First-principles data

LDA run on Li2NbOsS6 [R-3], at 2 GPa finished: DOS within ~0.2 eV of EF = 0.706 states/eV per atom
r2SCAN run on monostrontium ruthenate (SrRuO3) [Imma] finished: DOS within ~0.2 eV of EF = 0.263 states/eV per atom, electron spin polarization in an energy window around EF = -97.64 %, maximum local spin moment = 1.453 μ_B [observed: SrRuO3 (Pnma): ordered moment = 1.4 μB (for Ru, neutron powder diffraction)]
PW91 run on Mn6PbGeC2 [P4/mmm] (remark: doubtful: the average over energy may be far from the value at the Fermi level itself, and can even change the other way) finished: DOS within ~0.2 eV of EF = 0.796 states/eV per atom, electron spin polarization in an energy window around EF = -47.99 %
optB88-vdW run on HfSnS2Te2 [P3m1], +0.5% biaxial strain in the (0001) plane finished: DOS within ~0.2 eV of EF = 0.260 states/eV per atom
PBE run on WMo [Cmmm], -1% biaxial strain in the (001) plane (remark: doubtful: the k-mesh, or the interpolation on it, may be too coarse) finished: DOS within ~0.2 eV of EF = 0.573 states/eV per atom
PBEsol run on NaWO2 [R-3m] finished: DOS within ~0.2 eV of EF = 0.220 states/eV per atom, average vF = 7.224 10⁵ m/s
r2SCAN run on ZnSnSSe [Amm2], at 6 GPa finished: DOS within ~0.2 eV of EF = 0.225 states/eV per atom, average vF = 5.375 10⁵ m/s
PBE run on SnNbGe2 [P3m1] finished: DOS within ~0.2 eV of EF = 0.722 states/eV per atom, average vF = 2.858 10⁵ m/s
PBE run on RuFe [Pm-3m] finished: DOS within ~0.2 eV of EF = 1.397 states/eV per atom, average vF = 3.677 10⁵ m/s, single-crystal elastic constant C11 = 278.2 GPa, single-crystal elastic constant C44 = 152.3 GPa, maximum local spin moment = 2.517 μ_B
PBEsol run on La2BiAlO6 [P4/mmm] (remark: doubtful) finished: DOS within ~0.2 eV of EF = 0.335 states/eV per atom
PBEsol run on TiNbC2 [R-3m] finished: DOS within ~0.2 eV of EF = 0.312 states/eV per atom, average vF = 6.174 10⁵ m/s
PBE+D3(BJ) run on VPtSe4 [P2/m] finished: DOS within ~0.2 eV of EF = 0.500 states/eV per atom, electron spin polarization in an energy window around EF = 59.70 %, maximum local spin moment = 1.339 μ_B
SCAN run on PbSnGe2 [R3m] finished: DOS within ~0.2 eV of EF = 0.124 states/eV per atom
PBE run on Nb2ZrN3 [I4/mmm] finished: DOS within ~0.2 eV of EF = 0.413 states/eV per atom
LDA run on Pt4AgCuIn2 [P4/mmm], -3% uniaxial strain along [110] finished: DOS within ~0.2 eV of EF = 0.246 states/eV per atom, energy difference ΔE with respect to the unstrained lattice = 10.56 meV per atom, tension-positive uniaxial stress = -7.568 GPa
LDA run on WMo2 [P-3m1], -1.2% uniaxial strain along [0001] finished: DOS within ~0.2 eV of EF = 0.543 states/eV per atom, average vF = 7.739 10⁵ m/s
rev-vdW-DF2 run on ZrMoTi2Si4 [Pmm2] finished: DOS within ~0.2 eV of EF = 0.590 states/eV per atom
PBEsol run on ordered MnSe0.5Te0.5 [P-6m2], -1.2% uniaxial strain along [0001] (remark: doubtful) finished: DOS within ~0.2 eV of EF = 0.265 states/eV per atom
PW91 run on NaMoSO [R3m], -1% biaxial strain in the (0001) plane finished: DOS within ~0.2 eV of EF = 0.405 states/eV per atom, average vF = 4.468 10⁵ m/s
PBE run on ZrNb2MoN4 [Cm], +3% biaxial strain in the (100) plane finished: DOS within ~0.2 eV of EF = 0.355 states/eV per atom, energy difference ΔE with respect to the unstrained lattice = 28.12 meV per atom, average of the two in-plane principal stresses (tension taken as positive) = 12.14 GPa
LDA run on MoP [P63/mmc], started as P63/mmc finished: DOS within ~0.2 eV of EF = 0.435 states/eV per atom
PBEsol run on 2H-metallic silver, +1.2% biaxial strain in the (10-10) plane finished: DOS within ~0.2 eV of EF = 0.289 states/eV per atom, average vF = 13.06 10⁵ m/s, average of the two in-plane principal stresses (tension taken as positive) = 1.838 GPa
LAK run on Ir3Ga [P63/mmc] finished: DOS within ~0.2 eV of EF = 0.781 states/eV per atom
PBE run on WTi4C5 [R-3m], +1% biaxial strain in the (10-10) plane finished: DOS within ~0.2 eV of EF = 0.244 states/eV per atom, energy difference ΔE with respect to the unstrained lattice = 3.652 meV per atom, average of the two in-plane principal stresses (tension taken as positive) = 5.735 GPa
PBEsol run on ordered SrZrSe1.5Te1.5 [Amm2], on the lattice of Ba2Zr2Se3Te3 finished: DOS within ~0.2 eV of EF = 0.232 states/eV per atom
PBEsol run on orthorhombic SrCuO2 finished: DOS within ~0.2 eV of EF = 0.168 states/eV per atom
GFN1-xTB (tight binding) run on 3R-niobium(IV) sulfide (remark: doubtful: it relaxed to a cell whose proportions differ from the given one's by over 8%) finished: DOS within ~0.2 eV of EF = 1.401 states/eV per atom, average vF = 1.159 10⁵ m/s
PBE run on ordered Ta0.25Nb0.75W [Cmmm] finished: DOS within ~0.2 eV of EF = 0.700 states/eV per atom
PBEsol run on Ni2ZnPb [Fm-3m] finished: DOS within ~0.2 eV of EF = 0.545 states/eV per atom, average vF = 5.927 10⁵ m/s, GH = 19.71 GPa, Young's modulus (Voigt–Reuss–Hill average) = 56.28 GPa, single-crystal elastic constant C11 = 144.3 GPa, single-crystal elastic constant C12 = 123.3 GPa
PBE run on WMo3N4 [P-3m1], +1% biaxial strain in the (0001) plane finished: DOS within ~0.2 eV of EF = 0.385 states/eV per atom, energy difference ΔE with respect to the unstrained lattice = 4.338 meV per atom, average of the two in-plane principal stresses (tension taken as positive) = 6.710 GPa
RPBE run on PtPd2NiGe4 [Pm], -1.5% biaxial strain in the (001) plane finished: DOS within ~0.2 eV of EF = 0.346 states/eV per atom
PBE+D3(BJ) run on 1T-tantalum(IV) selenide finished: DOS within ~0.2 eV of EF = 0.484 states/eV per atom, average vF = 5.712 10⁵ m/s